Calculated properties

Calculations on hexagonal diamond silicon (uniaxial [1-100] strain of +2.4%, laterally clamped) with PBE (remark: without LO-TO splitting) yield a highest phonon wavenumber at q = 0 (without LO–TO splitting) of 490 cm^-1. Experiment gives unstrained Si (4-layer polytype, P63/mmc) a highest zone-centre phonon of 516 cm⁻¹ (powder, Raman at room temperature).
Calculations on Ba3HfZrO7 (I4mm) with MACE-MPA-0 (machine-learned potential) (remark: without LO-TO splitting) yield a highest phonon wavenumber at q = 0 (without LO–TO splitting) of 680 cm^-1.
Calculations on Mg5ZnSe6 (C2/m) with MACE-MPA-0 (machine-learned potential) (remark: without LO-TO splitting) yield a highest phonon wavenumber at q = 0 (without LO–TO splitting) of 323 cm^-1.
Calculations on Ti2PdNiSi4 (Pm) with PET-OMat-S (machine-learned potential) (remark: without LO-TO splitting) yield a highest phonon wavenumber at q = 0 (without LO–TO splitting) of 364 cm^-1.
With SevenNet-l3i5 (machine-learned potential), we obtain for SnGe2Te3 (P3m1) (remark: without LO-TO splitting) a highest phonon wavenumber at q = 0 (without LO–TO splitting) of 171 cm^-1.
With PBEsol, we obtain for Al3PAs2 (P3m1) (remark: without LO-TO splitting) a highest phonon wavenumber at q = 0 (without LO–TO splitting) of 447 cm^-1.
Calculations on zirconium diselenide (P-3m1) (uniaxial strain ∥ [11-20]: -4.5%) with PBE+rVV10L (remark: without LO-TO splitting) yield a highest phonon wavenumber at q = 0 (without LO–TO splitting) of 251 cm^-1.
Calculations on B2 CoFe ((001) biaxial strain, ε = +1%) with MEAM (force field) (remark: without LO-TO splitting) yield a highest phonon wavenumber at q = 0 (without LO–TO splitting) of 285 cm^-1.
Calculations on Cd2MoC2 (Imm2) with MACE-MPA-0 (machine-learned potential) (remark: without LO-TO splitting) yield a highest phonon wavenumber at q = 0 (without LO–TO splitting) of 546 cm^-1.
Calculations on ordered PbZr0.5Ti0.5O3 (Pmm2) with PBE (remark: without LO-TO splitting) yield a highest phonon wavenumber at q = 0 (without LO–TO splitting) of 718 cm^-1.
Calculations on ZrW3N4 (C2/m) with PET-OMat-S (machine-learned potential) (remark: without LO-TO splitting) yield a highest phonon wavenumber at q = 0 (without LO–TO splitting) of 606 cm^-1.
Calculations on ordered HgS0.5Te0.5 (P3m1) with PBE+D3 (remark: without LO-TO splitting) yield a highest phonon wavenumber at q = 0 (without LO–TO splitting) of 236 cm^-1.
With LDA, we obtain for Heusler Co2MnSi (Fm-3m) (remark: without LO-TO splitting) a highest phonon wavenumber at q = 0 (without LO–TO splitting) of 334 cm^-1.
Calculations on ordered AlAs0.5Sb0.5 (R3m) (strained +1.2% in shear between [0001] and [1-100]) with PBEsol+D3(BJ) (remark: without LO-TO splitting) yield a highest phonon wavenumber at q = 0 (without LO–TO splitting) of 372 cm^-1.
With PBEsol, we obtain for Mg3NH3 (Pm-3m) (remark: without LO-TO splitting) a highest phonon wavenumber at q = 0 (without LO–TO splitting) of 1035 cm^-1.
With MACE-MPA-0 (machine-learned potential), we obtain for InAl3O6 (C2/m) (remark: without LO-TO splitting) a highest phonon wavenumber at q = 0 (without LO–TO splitting) of 832 cm^-1.
With PET-OMat-S (machine-learned potential), we obtain for NiRhAsBi (P3m1) (remark: without LO-TO splitting) a highest phonon wavenumber at q = 0 (without LO–TO splitting) of 236 cm^-1.
Calculations on tungsten carbide (Fm-3m) ((110) biaxial strain, ε = -1.5%) with PBEsol (remark: without LO-TO splitting) yield a highest phonon wavenumber at q = 0 (without LO–TO splitting) of 487 cm^-1.
Calculations on Fe2CoNi (P4mm) with PET-OMat-S (machine-learned potential) (remark: without LO-TO splitting) yield a highest phonon wavenumber at q = 0 (without LO–TO splitting) of 257 cm^-1.
Calculations on Cd5S2Se2Te (I-4m2) (-1.5% uniaxial strain along [001]) with PET-OMat-S (machine-learned potential) (remark: without LO-TO splitting) yield a highest phonon wavenumber at q = 0 (without LO–TO splitting) of 249 cm^-1.
Calculations on 4H-germanium ((10-10) biaxial strain, ε = +1.5%) with PET-MAD-S 1.6 (machine-learned potential) (remark: without LO-TO splitting) yield a highest phonon wavenumber at q = 0 (without LO–TO splitting) of 281 cm^-1. Measurements on unstrained Ge (diamond, Fd-3m) find a highest zone-centre phonon of 300.7 cm⁻¹ (single crystal, 298 K, Raman scattering).
With PBEsol, we obtain for thortveitite-type magnesium pyroarsenate (C2/m) (uniaxial strain ∥ [100]: +0.8%) (remark: without LO-TO splitting) a highest phonon wavenumber at q = 0 (without LO–TO splitting) of 967 cm^-1. When unstrained Mg2As2O7 (C2/m) is measured, the highest zone-centre phonon is 1006 cm⁻¹ (powder, highest infrared absorption maximum).
Calculations on Hg3SSeTe (P3m1) with r²SCAN (remark: without LO-TO splitting) yield a highest phonon wavenumber at q = 0 (without LO–TO splitting) of 238 cm^-1.
Calculations on RhAgCd2 (Fm-3m) (on the lattice of AuAgCd2) with PET-OMat-S (machine-learned potential) (remark: without LO-TO splitting) yield a highest phonon wavenumber at q = 0 (without LO–TO splitting) of 122 cm^-1.